HSE03 gives AlGaN6Sc4 (C2) (on the lattice of Sc4AlInN6) a theoretical band gap of 1.74 eV.

DFT-PBE predicts that ferroelectric lithium tantalate (-0.8% uniaxial strain along [0001]) has a theoretical band gap of 3.89 eV. Measurements on unstrained LiTaO3 (R3c) find a band gap of 4.53 eV (powder, diffuse reflectance).

PBEsol+D3(BJ) gives SnSSe (P3m1) (P3m1 order with 40% unlike pairs) a theoretical band gap of 0.36 eV. In the lab, SnSSe (alloy, P-3m1) shows a band gap of 1.59 eV (nanostructure, diffuse reflectance).

DFT-PBE gives rock-salt lead sulfide a theoretical band gap of 0.30 eV. Measurements on it find a band gap of 0.4 eV (bulk).

HSE06+D3(BJ)-ATM gives akimotoite (magnesium metasilicate) (+3% biaxial strain in the (0001) plane) a theoretical band gap of 7.12 eV. In the lab, unstrained MgSiO3 (enstatite, Pbca) shows a band gap of 8.8 eV (300 K, normal-incidence specular reflectance).

HSE06@PBE gives ClCs2F (R-3m) (+2.4% biaxial strain in the (0001) plane) a theoretical band gap of 6.38 eV.

HSE06@PBE gives a 2D sheet of PtSSe3Zr a theoretical band gap of 1.22 eV.

MS2 predicts that Ge8Si7C (Cm) (at 6 GPa) has a theoretical band gap of 0.00 eV.

r2SCAN+rVV10 gives Sr2NbWO6 (P4/m) (at 8 GPa) a theoretical band gap of 0.00 eV.

HSE06@PBE gives Na2NbNO6 (R32) a theoretical band gap of 3.69 eV.

GW (G0W0 from LDA) predicts that tetragonal perovskite barium titanate has a theoretical band gap of 3.38 eV. In the lab, it shows a band gap of 3.3 eV (perovskite, approximate).

GFN1-xTB (tight binding) gives Si2C3 (I-4m2) (+1.8% shear strain between [110] and [001]) a theoretical band gap of 1.76 eV.

HSE06@PBE gives a 2D sheet of InBr (indium(I) bromide) a theoretical band gap of 2.94 eV.

HSE03 predicts that a sheet of CrGeTe3 (on the lattice of CrSiTe3) has a theoretical band gap of 0.72 eV.

DFT-PBE gives Na2O6SnW (R-3) a theoretical band gap of 2.75 eV.

DFT (r2SCAN) gives Al7In2Ni6 (R3) (+2.4% uniaxial strain along [1-100]) a theoretical band gap of 0.00 eV.